DFT results

Within SevenNet-l3i5 (machine-learned potential), LuTi2S4I [P4/mmm, no. 123] (remark: without LO-TO splitting) is found to have a highest optical phonon frequency at Γ of 354 cm⁻¹.
ferroelectric orthorhombic ZrO2 (+2% (100) biaxial strain) was studied in GGA-PBEsol (remark: without LO-TO splitting), where its highest optical phonon frequency at Γ equals 686 cm⁻¹. In the lab, unstrained ZrO2 (monoclinic, P21/c) shows a highest zone-centre phonon of 753 cm⁻¹ (powder, Raman spectroscopy).
Sc4InN5 [I4/mmm, no. 139] was studied in r²SCAN (remark: without LO-TO splitting), where its highest optical phonon frequency at Γ equals 648 cm⁻¹.
Within CHGNet 0.3.0 (machine-learned potential), orthorhombic Mo2C (under an applied pressure of 2.5 GPa) (remark: without LO-TO splitting) is found to have a highest optical phonon frequency at Γ of 538 cm⁻¹.
Within MACE-MPA-0 (machine-learned potential), Hg6S3Se2Te [P3m1, no. 156] (remark: without LO-TO splitting) is found to have a highest optical phonon frequency at Γ of 242 cm⁻¹.
Within GGA-PBEsol, Al2CS [R3m] (+1% uniaxial strain along [1-100]) (remark: without LO-TO splitting) is found to have a highest optical phonon frequency at Γ of 729 cm⁻¹.
Within r²SCAN, HfTiGe2O8 [Immm, no. 71] (remark: without LO-TO splitting) is found to have a highest optical phonon frequency at Γ of 841 cm⁻¹.
Within GGA-PBEsol, D022 TiAl3 [I4/mmm] (remark: without LO-TO splitting) is found to have a highest optical phonon frequency at Γ of 350 cm⁻¹.
Ti2HfCN2 [I4/mmm] was studied in GGA-PBEsol (remark: without LO-TO splitting), where its highest optical phonon frequency at Γ equals 654 cm⁻¹.
AuFeSe2 [Amm2, no. 38] was studied in SevenNet-0 (machine-learned potential) (remark: without LO-TO splitting), where its highest optical phonon frequency at Γ equals 297 cm⁻¹.
Within WC, Rb2CaH4 [I4/mmm, no. 139] ((110) plane strained biaxially by -3%, remaining dimensions unchanged) (remark: without LO-TO splitting) is found to have a highest optical phonon frequency at Γ of 1236 cm⁻¹.
Within MACE-MPA-0 (machine-learned potential), ScCu2GaO4 [P-3m1] (remark: without LO-TO splitting) is found to have a highest optical phonon frequency at Γ of 680 cm⁻¹.
Within GGA-PBEsol, Lu2AsPO8 [I-4m2, no. 119] (remark: without LO-TO splitting) is found to have a highest optical phonon frequency at Γ of 1024 cm⁻¹.
Within PET-OMat-S (machine-learned potential), MnHgS2 [P-4m2] (remark: not the ground state; without LO-TO splitting) is found to have a highest optical phonon frequency at Γ of 269 cm⁻¹.
Within rev-vdW-DF2, PbZnSSe [P3m1, no. 156] (uniaxially strained by -3% along [0001]) (remark: without LO-TO splitting) is found to have a highest optical phonon frequency at Γ of 224 cm⁻¹.
Within Stillinger-Weber (force field), Hg5S2Se2Te [I-4m2, no. 119] (remark: without LO-TO splitting) is found to have a highest optical phonon frequency at Γ of 339 cm⁻¹.
Within LDA, beta-CuCl (remark: without LO-TO splitting) is found to have a highest optical phonon frequency at Γ of 291 cm⁻¹. In the lab, CuCl (F-43m) shows a highest zone-centre phonon of 173 cm⁻¹ (single crystal, 80 K, Raman).
tetragonal BaTiO3 [P4mm, no. 99] (uniaxial [100] strain of +2%, laterally clamped) was studied in rigid-ion Morse (force field) (remark: doubtful; without LO-TO splitting), where its highest optical phonon frequency at Γ equals 631 cm⁻¹. As measured, unstrained BaTiO3 (P4mm) has a highest zone-centre phonon of 515 cm⁻¹ (single crystal, Raman).
NaSb [P4/mmm] was studied in GGA-PBEsol (remark: without LO-TO splitting), where its highest optical phonon frequency at Γ equals 179 cm⁻¹.
β-SiC was studied in non-SCC DFTB (tight binding) (remark: without LO-TO splitting), where its highest optical phonon frequency at Γ equals 751 cm⁻¹. Experimentally, it has a highest zone-centre phonon of 797.5 cm⁻¹ (3C (zinc blende), 292 K, FTIR reflectance).
CsAg2In2As3 [P-4m2] (-0.75% biaxial strain in the (001) plane) was studied in GGA-PBEsol (remark: without LO-TO splitting), where its highest optical phonon frequency at Γ equals 189 cm⁻¹.
Within LDA, SnGe2C [P3m1, no. 156] (remark: without LO-TO splitting) is found to have a highest optical phonon frequency at Γ of 694 cm⁻¹.
Within GGA-PBE, Pb3S2Se [I4/mmm, no. 139] ((001) plane strained biaxially by +2.4%, remaining dimensions unchanged) (remark: without LO-TO splitting) is found to have a highest optical phonon frequency at Γ of 183 cm⁻¹.
Within rVV10, Bi5SbSe2Te7 [P3m1, no. 156] (remark: without LO-TO splitting) is found to have a highest optical phonon frequency at Γ of 155 cm⁻¹.
Ru (under an applied pressure of 2 GPa) was studied in PET-MAD-S 1.6 (machine-learned potential) (remark: without LO-TO splitting), where its highest optical phonon frequency at Γ equals 234 cm⁻¹.
InBNP [P3m1, no. 156] was studied in GGA-PBEsol (remark: without LO-TO splitting), where its highest optical phonon frequency at Γ equals 927 cm⁻¹.
InScB4N6 [P3m1] was studied in MACE-MPA-0 (machine-learned potential) (remark: without LO-TO splitting), where its highest optical phonon frequency at Γ equals 1085 cm⁻¹.
Within r²SCAN+rVV10, InTe [P63/mmc, no. 194] (uniaxial [11-20] strain of +1.5%, laterally clamped) (remark: without LO-TO splitting) is found to have a highest optical phonon frequency at Γ of 204 cm⁻¹.
ScBN2 [R3m, no. 160] was studied in PET-MAD-S 1.6 (machine-learned potential) (remark: without LO-TO splitting), where its highest optical phonon frequency at Γ equals 1029 cm⁻¹.
MnCrP2 [P-3m1] was studied in PET-OMat-S (machine-learned potential) (remark: without LO-TO splitting), where its highest optical phonon frequency at Γ equals 402 cm⁻¹.
MoNiSi2 [Pmn21, no. 31] was studied in PET-OMat-S (machine-learned potential) (remark: without LO-TO splitting), where its highest optical phonon frequency at Γ equals 441 cm⁻¹.
Within PBE+D3, wurtzite ZnTe (remark: without LO-TO splitting) is found to have a highest optical phonon frequency at Γ of 181 cm⁻¹. In the lab, ZnTe (F-43m) shows a highest zone-centre phonon of 176.8 cm⁻¹ (inelastic neutron scattering at room temperature).